Computed values

At the GW (G0W0 from PBE) level, HgZn₇S₇Se (P3m1, no. 156) shows a theoretical smallest direct gap of 0.971 eV.
According to PBEsol, zinc tin phosphide (P-4m2, no. 115) (at a pressure of 2 GPa) (remark: without LO-TO splitting) has a top optical phonon of 340 cm-1.
According to HSE06, Rb6Au4BrCl (I4/mmm) has a bulk modulus of 13 GPa.
At the PBEsol level, Ge₄O₂SBr₂ (C2/m, no. 12) shows a lowest optical phonon at the zone centre (negative if imaginary) of -62.85 cm⁻¹.
In experiments on Li (bcc, Im-3m), the shear modulus is 4.3 GPa. In experiments on Li (β (bcc, A2), Im-3m), the Young's modulus is 11.4 GPa. At the PET-OMAD-S (machine-learned potential) level, hcp lithium (P6₃/mmc, no. 194) shows a shear modulus (Hill average) of 4.49 GPa, a Young's modulus (Hill average) of 12.07 GPa, an elastic constant C11 of 18.71 GPa, an elastic constant C12 of 13.21 GPa, an elastic constant C13 of 6.33 GPa and an elastic constant C33 of 26.61 GPa.
According to HSE06, MgCd₂Se₃ (Cmc2₁, no. 36) (+2% isotropic strain within the (001) plane) has a theoretical smallest direct gap of 2.087 eV, an energy relative to the unstrained cell of 5.715 meV/atom and a mean in-plane stress, positive in tension of 1.602 GPa.
According to r²SCAN+D3(BJ), Cu₂SbPS₈ (C2, no. 5) has a lattice constant a of 12.32 Å, a lattice constant b of 8.723 Å, a lattice constant c of 5.648 Å, a density of 3.019 g/cm³, a mean distance to the nearest neighbour of 2.153 Å and a β of the conventional cell of 103.6 °.
At the r²SCAN+rVV10 level, 2H-barium nickelate ([0001] axis strained uniaxially by -2%) shows a theoretical smallest direct gap of 1.679 eV.
According to PBEsol, zincblende magnesium telluride ([001] axis strained uniaxially by -3.6%) has an energy relative to the unstrained cell of 2.475 meV/atom and a uniaxial stress, positive in tension of -0.617 GPa.
At the PBEsol level, SrPt₃Zn₂ (P6/mmm, no. 191) shows an elastic constant C33 of 251.3 GPa, an elastic constant C44 of 61.17 GPa, a Drude plasma energy (mean over directions) of 5.362 eV, a Drude plasma energy (in the basal plane) of 3.878 eV, a Drude plasma energy (along c) of 7.496 eV and a resistivity times mean free path, ρλ (mean over directions) of 13.30 10⁻¹⁶ Ω m².
According to PBEsol, Cs₂NaLuI₆ (Fm-3m, no. 225) has an energy of formation of -1.61 eV/atom.
According to revTPSS, Sc2B (P-3m1) (remark: doubtful: it includes the strain energy of another functional's geometry) has an energy of formation of -0.01 eV/atom.
According to GFN1-xTB (tight binding), B₄N₃P (Cm, no. 8) has a lowest optical phonon at the zone centre (negative if imaginary) of 299.0 cm⁻¹.
According to PBEsol, VMo₃ (P4/mmm, no. 123) has a bulk modulus of 263 GPa.
In experiments on unstrained MgTiO3 (R-3), the highest zone-centre phonon is 714 cm⁻¹ (powder, 293 K, Raman spectroscopy). According to r²SCAN, magnesium titanate (Pnma, no. 62) (constrained to the MgSiO₃ lattice) (remark: without LO-TO splitting) has a top optical phonon of 970 cm-1.
According to HSE06, CaRhNiGa₂ (I-4m2, no. 119) has an energy of formation of -0.64 eV/atom.
According to PET-MAD-S 1.6 (machine-learned potential), NbVAl6 (P4/mmm) (remark: without LO-TO splitting) has a top optical phonon of 378 cm-1.
At the r²SCAN+rVV10 level, Ag₂HfBr₄Cl₂ (C2/m, no. 12) (remark: doubtful) shows a hole mass (harmonic mean over directions) of 1.210 m_e.
At the rVV10 level, Y₃Si₂ (R-3m, no. 166) shows an energy of formation of -0.32 eV/atom.
According to HSE06, CaGeF₄ (Amm2, no. 38) has a theoretical smallest direct gap of 6.084 eV.
At the HSE06 level, Ba₂SnPbO₆ (C2/m, no. 12) ([100] axis strained uniaxially by +2%) shows a lowest optical phonon at the zone centre (negative if imaginary) of -33.16 cm⁻¹.
At the r²SCAN level, 2H-silver (+2% isotropic strain within the (11-20) plane) shows a lowest optical phonon at the zone centre (negative if imaginary) of 53.98 cm⁻¹.
Experiment gives Pt3Sn (Pm-3m) a resistivity of 162 μΩ cm (film, 60 nm, 295 K, DC transport on a Hall bar). At the r²SCAN level, Pt₃Sn (P6₃/mmc, no. 194) (constrained to the Ni₃Sn lattice) shows a resistivity from phonons at 300 K (in the basal plane) of 15.14 μΩ cm, a resistivity from phonons at 300 K (along c) of 3.792 μΩ cm, an electron-phonon coupling constant λ of 0.235 and an electrons' mean free path at 300 K of 17.64 nm.
According to LDA, PbGeSi6 (Amm2) (remark: doubtful: it includes the strain energy of another functional's geometry) has an energy of formation of 0.17 eV/atom.
At the HSE06 level, SnGeSi6 (Pmm2) (at 1 GPa) shows a theoretical band gap of 0.75 eV.
According to r²SCAN+SOC, Sc2AlSiGe (Imm2) has a volume of 18.0 Å³/atom.
When RbIO3 (R3m) is measured, the band gap is 4.0 eV (powder). At the rev-vdW-DF2 level, rubidium iodate (Pmn2₁, no. 31) shows a theoretical smallest direct gap of 2.932 eV.
At the mBEEF level, Y₂B (R-3m, no. 166) shows a density of states within about 0.2 eV of the Fermi level of 1.197 states/eV per atom and a mean Fermi velocity of 1.886 10⁵ m/s.
According to SOGGA, NbCoP (P-62m, no. 189) has a theoretical band gap of 0.00 eV.
At the PBEsol level, AuScTe₂ (I-42d, no. 122) (remark: doubtful) shows a mean electronic relative permittivity of 12.07 and a long-wavelength refractive index (mean over directions) of 3.474.
According to r²SCAN, Cu3Ni3Sn2 (Fmmm) (+3% biaxial strain in the (100) plane, other dimensions held) has a density of states within about 0.2 eV of the Fermi level of 0.576 states/eV per atom, an energy relative to the unstrained cell of 22.72 meV/atom and a mean in-plane stress, positive in tension of 8.345 GPa.
According to r²SCAN, Sr3VPO8 (R3m) (remark: doubtful) has a mean electron mass of 5.87 m_e.